Al2InAs2Sb [I-4m2], (100) slab, d_slab = 6.3 Å
functional: PBEsol
surface energy γ: 0.7 J/m²

SnMnY2O6 [R3], neutral H interstitial, cell size N_atoms = 40
functional: MS0
total magnetization of the cell: 19 Bohr magnetons
largest local spin magnetic moment μ_spin: 4.522 Bohr magnetons

CaSr3S2Cl4 [Pm]
functional: HSE06+D3(BJ)
mean atomic volume: 28 Å^3/atom

Al5NiCoTi [I4mm]
functional: MACE-MPA-0 (machine-learned potential)
mixing enthalpy with respect to I4/mmm TiNi2Al5 and I4/mmm TiCo2Al5: -1.887 meV atom⁻¹

Ti3O4 [I4/mmm], O-site F (4-fold site), 1 in every 20 substituted
functional: r2SCAN
ΔE_sub: 0.8 eV

Bi4Y5S [I4/m]
functional: r²SCAN+SOC
remark: doubtful: it includes the strain energy of another functional's geometry
formation enthalpy: -1.3 eV/atom

C14 Zn2Ti [P6_3/mmc], (10-10) slab, d_slab = 13.0 Å
functional: PBEsol
surface energy γ: 1.8 J/m²

Ir3RuO8 [Immm]
functional: r2SCAN
mean atomic volume: 11 Å^3/atom

delta-Al3Pd2
functional: MVS
density of states N(E) averaged over approximately E_F ± 0.4 eV: 0.224 states/eV per atom

Ta2NbNi3Al6 [Cm], neutral Al vacancy (site 1 of 6), 36-atom cell
functional: r2SCAN
maximum host-atom displacement: 0.162 Å

Sn2HfMg [R-3m], (11-20) slab, d_slab = 8.3 Å
functional: r2SCAN
density of states N(E) averaged over approximately E_F ± 0.2 eV: 0.486 states/eV per atom

Ni4Pt3Fe [Immm]
functional: mBEEF
magnetic moment per atom: 1.0 μ_B/atom

CuBC4N4 (copper(I) tetracyanoborate) [P-43m], B-site Sn, 1 in every 4 substituted
functional: vdW-DF-cx
total magnetization of the cell: 1 Bohr magnetons
largest local spin magnetic moment μ_spin: 0.170 Bohr magnetons

ThCr2Si2-type Co2RbSe2, (101) slab, d_slab = 11.0 Å
functional: HSE03
remark: doubtful: it includes the strain energy of another functional's geometry
surface energy γ: 0.3 J/m²

SnZn6Ag6 [C2/m], Ag-site Cd (site 3 of 3), 1 in every 12 substituted
functional: HSE06
ΔE_sub: 0.0 eV

MoV3 [Cmcm], (010) slab, d_slab = 8.4 Å
functional: HSE06
E_vac − E_F: 4.7 eV

Sn4MgSe5 [C2/m], Sn-site Ga (site 2 of 2), 1 in every 12 substituted
functional: r2SCAN
density of states N(E) averaged over approximately E_F ± 0.4 eV: 0.197 states/eV per atom

TaK3Se2Po2 [Fmm2], Ta-site W, 1 in every 4 substituted
functional: PBEsol
remark: doubtful: the cell isn't fully relaxed
total magnetization of the cell: 1 Bohr magnetons
largest local spin magnetic moment μ_spin: 0.506 Bohr magnetons

AlGa2InSe6 [C2/c], (001) slab, d_slab = 13.0 Å
functional: LDA
ionisation energy: 5.9 eV

BiPdMg4 [C2/c], neutral Mg monovacancy (4-fold site), cell size N_atoms = 24
functional: r2SCAN
remark: doubtful: the result may have an error that comes from the set-up or the analysis
mean outward relaxation of the nearest neighbours around the defect: 0.049 Å

ZrHf2C2N [P-3m1], (11-20) slab, d_slab = 4.9 Å
functional: PBEsol
E_vac − E_F: 3.5 eV

La3Pt7Ag2 [C2/m], neutral Ag vacancy, 36-atom cell
functional: optPBE-vdW
density of states N(E) averaged over approximately E_F ± 0.4 eV: 0.543 states/eV per atom

La2C2N4O [C2/c], O-site Br, 1 in every 6 substituted
functional: HSE06
theoretical max. energy gap near E_F: 2.430 eV
theoretical energy of the lowest unoccupied state relative to the highest occupied state: 1.457 eV
total magnetization of the cell: 1 Bohr magnetons
largest local spin magnetic moment μ_spin: 0.094 Bohr magnetons

MgCa2S3 [Immm], (001) slab, d_slab = 11.6 Å
functional: PBEsol
conduction band minimum below the vacuum level: 1.9 eV

SnSe (stannous selenide) [I4/m], (110) slab, d_slab = 12.1 Å
functional: HSE06
ionisation energy: 5.6 eV
lab value: SnSe (orthorhombic (GeS-type, Pnma)): ionisation energy 4.92 eV ((100) face, XPS secondary cut-off)

V8Nb3Zr [P3m1]
functional: r2SCAN
lattice parameter along the a axis: 5.119 Å
length of lattice vector c: 8.139 Å

GaHf4N2 [P2_1/m], neutral Ga monovacancy, 28-atom supercell, referenced to the pure elements
functional: HSE06
remark: doubtful: it includes the strain energy of another functional's geometry
defect formation enthalpy ΔH_f: 1.8 eV

Ga2ZnIr3Mg3 [P-62m]
functional: r2SCAN
density of states N(E) averaged over approximately E_F ± 0.4 eV: 0.279 states/eV per atom

HfTi3N4 [C2/m]
functional: r2SCAN
lattice parameter along the a axis: 10.12 Å
lattice parameter b: 3.059 Å
length of lattice vector c: 10.58 Å

BiCuCa [P6_3mc]
functional: r2SCAN
remark: doubtful: it relaxed to a cell whose proportions differ from the given one's by over 8%
density of states N(E) averaged over approximately E_F ± 0.2 eV: 0.075 states/eV per atom
polycrystalline shear modulus in the Voigt-Reuss-Hill approximation: 30.34 GPa
Hill Young's modulus E_H: 73.58 GPa
c11: 125.1 GPa
c12: 47.02 GPa
c13: 18.59 GPa

In2Te [P-3m1], (0001) slab, d_slab = 22.1 Å
functional: r2SCAN
average nearest-neighbor distance ⟨d_NN⟩: 3.137 Å
film thickness measured between the outermost atomic centers: 20.12 Å
shortest nearest-neighbor distance: 3.125 Å

B3NPAs [Cm]
functional: WC
density of states N(E) averaged over approximately E_F ± 0.4 eV: 0.074 states/eV per atom